{"formula": "ZrSi3O8", "sg": "P3m1", "xc": "HSE06 hybrid DFT", "calculated Eg (direct) [eV]": 6.063}
{"formula": "BaSrHfPbO6", "sg": "F-43m", "xc": "GGA-PBEsol", "remark": "doubtful", "directional harmonic mean hole mass ⟨1/mh*⟩⁻¹ [m₀]": 1.185}
{"formula": "fluorite-type CoSi2", "xc": "GGA-PBEsol", "volume [Å³ per atom]": 12.6, "measured": "volume 12.87 Å³/atom (diffraction)"}
{"formula": "AuHg3", "sg": "Pm-3n", "xc": "GGA-PBE", "remark": "doubtful", "density of states N(E) averaged over approximately EF ± 0.2 eV [states/eV per atom]": 0.342}
{"formula": "CdMg4S3Se2", "sg": "#160", "xc": "PET-MAD-S 1.6 (machine-learned potential)", "formation energy per atom [eV atom⁻¹]": -1.43}
{"formula": "magnesium titanium manganese oxide Mg2TiMnO6", "sg": "#123", "xc": "DFT-LDA", "remark": "not the ground state", "ρ [g/cm³]": 4.042, "average distance from each atom to its closest neighbor [Å]": 1.970, "cell parameter a [Å]": 3.713, "lattice constant c [Å]": 7.373, "average of the 12 shortest interatomic distances from the Mg site [Å]": 2.620}
{"formula": "Na-Au compound NaAu2", "sg": "#227", "case": "-1% biaxial strain in the (001) plane", "xc": "GGA-PBE", "volume [Å³ per atom]": 20.7, "measured": "unstrained NaAu2 (Fd-3m): volume 20.16 Å³/atom (diffraction)"}
{"formula": "CsRbFCl", "sg": "#99", "xc": "vdW-DF-cx", "remark": "without LO-TO splitting", "top zone-centre optical mode [cm^-1]": 173}
{"formula": "scandium lutetium oxide ScLuO3", "sg": "#164", "xc": "RPBE", "directional harmonic mean hole mass ⟨1/mh*⟩⁻¹ [m₀]": 0.874}
{"formula": "InBAsP", "sg": "#31", "case": "-0.8% biaxial strain in the (001) plane", "xc": "GGA-PBEsol", "longest In–neighbour distance in the first coordination sphere [Å]": 2.614, "strain perpendicular to the (001) plane [%]": 0.657}
{"formula": "Mg4Zr2SiGeN8", "sg": "#1", "xc": "SevenNet-l3i5 (machine-learned potential)", "formation energy per atom [eV atom⁻¹]": -0.99}
{"formula": "TeMoO6", "case": "sheet, +3% biaxial strain in its plane", "xc": "GGA-PBEsol", "remark": "doubtful", "workfunction [eV]": 7.70}